DFT-PBEsol run on Rh (Fm-3m) finished: average DOS within approximately ±0.2 eV of the Fermi level = 1.286 states/eV per atom, mean carrier speed at the Fermi energy = 6.147 10⁵ m/s, Voigt–Reuss–Hill shear modulus = 170.6 GPa, VRH-averaged elastic modulus E = 428.3 GPa, c11 = 461.4 GPa, c12 = 206.0 GPa [experiment: shear modulus = 147 GPa (fcc, 298 K, annealed), Young's modulus = 379 GPa (fcc, 293 K), C11 = 413 GPa (fcc, 300 K), C12 = 193.5 GPa (single crystal, 300 K)]